| crystal | space group | case | method | remark | result | lab value |
|---|---|---|---|---|---|---|
| ordered Sc₀.₅Al₀.₅N | Pmc2₁, #26 | - | HSE06 hybrid DFT | - | median optical excitation energy 7.714 eV | - |
| CdGeP₂ | R3m, #160 | - | PET-MAD-S 1.6 (machine-learned potential) | - | cell volume per atom 23 Å3/atom | CdGeP2 (I-42d): volume 22.15 Å³/atom (diffraction) |
| InAu | P6₃/mmc, #194 | - | r2SCAN meta-GGA | - | density of states within about 0.4 eV of the Fermi energy 0.402 states/eV per atom; Voigt–Reuss–Hill shear modulus 11.31 GPa; E_Hill 32.50 GPa; c11 88.22 GPa; c12 84.76 GPa; c13 76.50 GPa | - |
| AlTiZrHfN | Amm2, #38 | 1/1 superlattice | r2SCAN+SOC | - | density of states within about 0.4 eV of the Fermi energy 0.515 states/eV per atom | - |
| SnS2 | I-42d | - | GGA-PBEsol | - | enthalpy of formation -0.3 eV atom⁻¹ | SnS2 (hexagonal, P-3m1): formation enthalpy -153.6 kJ/mol (298.15 K) |
| Sc4Hf2TlIn | P4/mmm | 1 + 1 superlattice | DFT-LDA | doubtful: it includes the strain energy of another functional's geometry | enthalpy of formation -0.2 eV atom⁻¹ | - |
| FeVNb | P4/mmm, #123 | 1/1 superlattice | LDA (VWN) | - | density of states within about 0.4 eV of the Fermi energy 1.084 states/eV per atom; spin polarization ratio near the Fermi energy 18.92 %; maximum spin magnetic moment on a single atom 0.902 μ_B | - |
| TiSeS | Imma, #74 | 1/1 superlattice | r2SCAN meta-GGA | - | density of states within about 0.4 eV of the Fermi energy 0.180 states/eV per atom | - |
| Ir₂NiSi₂ | P3̄m1, #164 | - | HSE06 hybrid DFT | - | computed band gap 0.0 eV | - |
| Cu₃CoCd₂Mg₂ | P4/mmm, #123 | 2/2 superlattice | GGA-PBEsol | - | cell volume per atom 15 Å3/atom | - |
| Cd₂Zn₂SSeTe₂ | P4̄, #81 | 2/2 superlattice | Stillinger-Weber (force field) | - | bulk modulus B 62 GPa | - |
| MgSiAsP | P4̄, #81 | 2/2 superlattice | SCAN+rVV10 | - | cell volume per atom 22 Å3/atom | - |
| cubic BaSnO3 | Pm-3m | - | GGA-PBEsol | - | computed band gap 0.8 eV | band gap 3.1 eV (perovskite) |
| RuOsN₄ | P2/m, #10 | 1/1 superlattice | GGA-PBEsol | - | density of states within about 0.4 eV of the Fermi energy 0.426 states/eV per atom; Voigt–Reuss–Hill shear modulus 213.7 GPa; E_Hill 536.4 GPa; maximum zone-centre vibrational frequency of the computational cell 943.3 1/cm; ν_VRH 0.255; longitudinal wave speed cL in a polycrystal 7.740 km/s | - |
| AgAuZnGeTe4 | I-4 | 1 + 1 superlattice | r2SCAN meta-GGA | - | cell volume per atom 30 Å3/atom | - |
| WSiO₄ | I4₁md, #109 | - | r2SCAN meta-GGA | - | unit cell dimension a 6.121 Å; c lattice constant 6.057 Å; theoretical density 8.077 g cm⁻³; avg. NN distance rNN 1.789 Å; average nearest-neighbor distance around W (CN = 6) 2.025 Å | - |
| TiCdO₃ | R3c, #161 | - | HSE06 hybrid DFT | - | theoretical density 6.126 g cm⁻³; avg. NN distance rNN 1.935 Å; unit cell dimension a 5.349 Å; c lattice constant 13.67 Å; average nearest-neighbor distance around Cd (CN = 6) 2.357 Å | TiCdO3 (orthorhombic, Pnma): density 6.5 g/cm³ (298 K) |
| CaAu2Sn2 | C2/m | - | GGA-PBEsol | - | density of states within about 0.4 eV of the Fermi energy 0.361 states/eV per atom; Voigt–Reuss–Hill shear modulus 19.06 GPa; E_Hill 52.53 GPa; maximum zone-centre vibrational frequency of the computational cell 168.5 1/cm; ν_VRH 0.378; longitudinal wave speed cL in a polycrystal 3.229 km/s | - |
| InMg₂Pt₃ | P4/mmm, #123 | - | HSE12 | - | computed band gap 0.0 eV | - |
| Pt₂Ir₂PdV | Cm, #8 | 2/2 superlattice | r2SCAN meta-GGA | - | cell volume per atom 14 Å3/atom | - |
| Au₂Li | Fd3̄m, #227 | - | BLYP | - | cell volume per atom 21 Å3/atom | - |
| Sn₂Nb₃Hf₃ | R32, #155 | 1/1 superlattice | r2SCAN meta-GGA | - | theoretical density 10.87 g cm⁻³; avg. NN distance rNN 2.791 Å; unit cell dimension a 7.667 Å; c lattice constant 9.465 Å; average nearest-neighbor distance around Hf (CN = 14) 3.166 Å; average nearest-neighbor distance around Nb (CN = 14) 3.152 Å | - |
| CdHgSSe | R3m, #160 | - | HSE06 hybrid DFT | - | computed band gap 0.6 eV | - |
| Ti₂ZrHfSe₂Te₆ | Pm, #6 | 1/1 superlattice | M11-L | - | computed band gap 0.0 eV | - |